Calculated properties

With WC, we obtain for a sheet of MoS2 (two layers, parallel, S over Mo) (remark: doubtful) an electron affinity χ of 4.29 eV. With GGA-PBEsol, we obtain for Ge2NbSiC2Sn2 (P3m1) (1 + 1 superlattice) a cell volume per atom of 18.7 Å³ per atom. With PBE+D3(BJ), we obtain for a sheet of Bi2SeTe2 (two layers, parallel, Te over Bi) a calculated VBM–CBM gap of 0.61 eV. Calculations on CsSnICl2 (P4/mmm, no. 123) with PET-MAD-S 1.6 (machine-learned potential) yield a single-crystal elastic constant C44 of 4.35 GPa and a maximum phonon frequency at Γ (simulation cell) of 80.53 cm⁻¹. With PBE+D3(BJ), we obtain for a freestanding sheet of SnSiCS (180°-twisted bilayer, Sn-on-Sn stacking) (remark: doubtful: the gap is so narrow that the bands may be crossed or inverted) a calculated lowest direct bandgap of 0.383 eV. Calculations on a freestanding sheet of ordered In0.5Ga0.5Se (double layer, 180° relative rotation, Se facing a hollow of the other layer) with PBE+D3(BJ) yield an interlayer binding energy E_b of the two sheets of 0.306 J m⁻². With MACE-MPA-0 (machine-learned potential), we obtain for Ta2ZrNbSi3Ge (Pm, no. 6) (m/n superlattice, m = 1, n = 1) a bulk elastic modulus of 144 GPa. With HSE06@PBE, we obtain for a freestanding sheet of platinum diselenide a calculated lowest direct bandgap of 2.174 eV. Calculations on ordered In0.25Ga0.25Al0.5N (Pm, no. 6) (m/n superlattice, m = 1, n = 1) with HSE yield a calculated VBM–CBM gap of 3.06 eV. Calculations on a freestanding sheet of NiClBr (bilayer, 180° twist, Cl on top of Ni) with MS2 yield a magnetic moment per atom of 0.67 μB/atom. Calculations on WMoSe2Te2 (P3m1) with rev-vdW-DF2 yield a calculated VBM–CBM gap of 0.70 eV. Calculations on cristobalite-like boron phosphate with SevenNet-0+D3(BJ) (machine-learned potential) yield a cell volume per atom of 10.6 Å³ per atom. Experiment gives it a volume of 10.38 Å³/atom (diffraction).